Computed values

Compound; Space group; System; Method; Result; measured
ordered Na₀.₅Li₀.₅AuF₄; C2/m; under biaxial strain of +2.4% in the (001) plane; PBE0; "calculated smallest direct gap 5.377 eV; energy relative to the unstrained cell 3.157 meV/atom; mean in-plane stress, positive in tension 1.345 GPa"; -
Bi₃Mg₄K; R3̄m; -; DFT-HSE06; calculated smallest direct gap 0.460 eV; -
Sn₃HfO₈; C2/m; -; DFT-r2SCAN; calculated smallest direct gap 2.701 eV; -
GaCuSe₂; R3̄m; -; DFT-HSE06; calculated smallest direct gap 1.456 eV; GaCuSe2 (chalcopyrite, I-42d): band gap 1.68 eV (300 K)
ordered Sn₀.₈Si₀.₂S₀.₈Se₁.₂; P3m1; -; GW (G₀W₀@r2SCAN); calculated smallest direct gap 1.487 eV; -
AlCuBr₄; I4̄; -; LDA+U; calculated smallest direct gap 3.014 eV; AlCuBr4 (P-42c): optical gap 4.39 eV (powder, diffuse reflectance onset)
LiScAuAl; F-43m; -; mBJ; calculated smallest direct gap 1.213 eV; -
CdTa2O6; Imm2; on the lattice of ZnTa2O6; r2SCAN+rVV10; calculated smallest direct gap 3.517 eV; -